First-principles data

formula  space group  case  measured  theory  remark  result
TaYSr2O6  I4/m, #87  -  -  DFT (PBEsol)  -  density 6.457 g cm⁻³; mean nearest-neighbour distance 2.130 angstrom; a 5.763 angstrom; cell parameter along the c axis 8.380 angstrom; average distance from the Y site to its 6 nearest neighbors 2.214 angstrom
rock-salt SrO  -  +2.25% biaxial strain in the (001) plane  unstrained SrO (Fm-3m): highest zone-centre phonon 224.2 cm⁻¹ (TO mode)  DFT (PBEsol)  without LO-TO splitting  highest Γ-point phonon frequency 238 cm⁻¹